First-principles data

Within SevenNet-l3i5+D3(BJ) (machine-learned potential), GaInTe3 (space group Cmc2_1, orthorhombic) is found to have an average volume per atom of 31.4 A^3/atom.

Within HSE06, Ge3Si (space group Cmcm, orthorhombic) is found to have a calculated maximum gap around the Fermi energy of 0.826 eV and a calculated HOMO-LUMO energy gap ΔEHL of 0.826 eV.

N(O) (2-fold site) in CaP2O4H4 (space group C2/c, monoclinic) (substituted fraction x = 1/16) was studied in HSE06+D3(BJ), where its calculated maximum gap around the Fermi energy equals 3.378 eV, its calculated HOMO-LUMO energy gap ΔEHL equals 2.897 eV, its cell spin magnetic moment equals 1 μB and its maximum local spin moment equals 0.550 μB.

Within PBEsol, Mo(Ni) in 2H-NiBaO3 (substituted fraction x = 1/6) is found to have a ΔE_sub of -3.89 eV.

Within PBEsol, Co4Cu (space group R-3m) is found to have a polycrystalline shear wave velocity of 3.322 km/s and a θD^el of 503.0 K.

Within r2SCAN, the (10-11) surface plane of In2Au4Sb (space group R-3m, rhombohedral) (15.6 Å thin film) is found to have an electronic DOS in a window of about ±0.2 eV centered on the Fermi energy of 0.378 states/eV per atom.

Within r2SCAN, Ru substituting for Co in Fe6CoPt (space group Pmmm) (1 in 4) is found to have an electronic DOS in a window of about ±0.4 eV centered on the Fermi energy of 0.515 states/eV per atom, a spin polarization around the Fermi energy of -45.12 %, a cell spin magnetic moment of 77.05 μB and a maximum local spin moment of 3.094 μB.

Co2Mn2SiGe (space group P-6m2, hexagonal) was studied in MACE-MPA-0 (machine-learned potential), where its B0 equals 145 GPa.

As(Te) (site 1 of 2) in Zn3Mg3Se4Te2 (space group P3m1, trigonal) (substituted fraction x = 1/6) was studied in PBEsol (remark: doubtful: the moment doesn't fit the electron count, so bands are partly filled on this k-mesh), where its calculated maximum gap around the Fermi energy equals 0.723 eV and its calculated HOMO-LUMO energy gap ΔEHL equals 0.000 eV.

The (110) surface plane of Rh5Ti4Sc (space group P4/mmm, tetragonal) (8.4 Å thin film) was studied in LDA, where its electronic DOS in a window of about ±0.2 eV centered on the Fermi energy equals 0.810 states/eV per atom.

Within r2SCAN+rVV10, the (110) surface plane of Fe5O8 (space group C2/m, monoclinic) (9.5 Å thin film) is found to have a total magnetic moment per atom of 1.54 Bohr magnetons per atom.

The (101) surface plane of ZnCu2CaBa2O6 (space group P4/mmm, tetragonal) (3.7 Å thin film) was studied in HSE06, where its calculated bandgap energy equals 0.00 eV.

Within HSEsol, Co7LiMn4Si4 (space group Immm, orthorhombic) (near pair) (remark: doubtful: it includes the strain energy of another functional's geometry) is found to have an E(pair) − E(isolated defects) of -0.152 eV.

Within r2SCAN, the (010) surface plane of Sn3Ni3Au (space group Cm, monoclinic) (4.0 Å thin film) is found to have a work function of 4.61 eV.

Ca3PCl3 (space group Pm-3m, cubic) was studied in PBEsol, where its average volume per atom equals 25.4 A^3/atom. When it is measured, the volume is 26.22 Å³/atom (diffraction).

The (100) surface plane of tetragonal YOCl (space group P4/nmm, tetragonal) (3.9 Å thin film) was studied in HSE06@PBE, where its conduction band minimum below the vacuum level equals 1.85 eV.